PbSc2B2O7 (R32)
functional: PBE
computed direct gap E_g,dir: 4.273 eV

Hf3ZrO8 (P-4m2), -0.75% biaxial strain in the (100) plane
functional: PBE0@PBE
computed direct gap E_g,dir: 7.091 eV

Ge2Si3 (C2/m), biaxially strained by +2.4% in the (001) plane, cell otherwise fixed
functional: RPBE
computed direct gap E_g,dir: 0.865 eV

Ruddlesden-Popper Sr2TiO4 (I4/mmm)
functional: GW (G0W0 from PBE)
computed direct gap E_g,dir: 4.014 eV

zinc pyroarsenate (Zn2As2O7) (C2/m)
functional: LDA
computed direct gap E_g,dir: 2.193 eV

Cd2SSe (I212121), +1% biaxial strain in the (001) plane
functional: HSE06@PBE
computed direct gap E_g,dir: 1.515 eV

WMoO6 (P4mm)
functional: PBE+U
remark: doubtful: the gap is so narrow that the bands may be crossed or inverted
computed direct gap E_g,dir: 0.053 eV

SnWO5 (I4mm), at 1.5 GPa
functional: LDA
computed direct gap E_g,dir: 2.114 eV

GeC3O8 (C2)
functional: GLLB-SC
computed direct gap E_g,dir: 7.104 eV

CdZn3Se2Te2 (Pm), +2.4% biaxial strain in the (001) plane, other dimensions held
functional: r²SCAN
computed direct gap E_g,dir: 1.032 eV

bronze-phase titanium(IV) oxide
functional: HSE06
computed direct gap E_g,dir: 4.498 eV
observed: TiO2 (anatase, I41/amd): smallest direct gap = 3.98 eV (experiment quoted from earlier work)

GaBNP (P-6m2)
functional: r2SCAN+rVV10
computed direct gap E_g,dir: 1.052 eV

cinnabar (HgS) (P3221), -1% biaxial strain in the (0001) plane
functional: LDA
computed direct gap E_g,dir: 0.928 eV
observed: unstrained HgS (cinnabar (alpha), P3121): band gap = 2.1 eV (direct)

Ba2ZrTiO6 (P4/mmm), under 4 GPa
functional: PBEsol
computed direct gap E_g,dir: 2.035 eV

GeSi7 (P-43m), -1% strain applied along the [111] axis
functional: GFN1-xTB (tight binding)
computed direct gap E_g,dir: 0.179 eV

GeO2 (Pa-3), at 6 GPa
functional: PBEsol
computed direct gap E_g,dir: 1.426 eV
observed: GeO2 (rutile, P42/mnm) at ambient pressure: band gap = 4.68 eV